Benchmark for Li4MoO5 (P-1)

Volume. Experiment gives 8.91 Å³/atom (diffraction). Calculations give 8.82 Å³/atom with HSE06, 8.79 Å³/atom with r2SCAN+U, 8.79 Å³/atom with r2SCAN and 8.67 Å³/atom with r2SCAN+rVV10.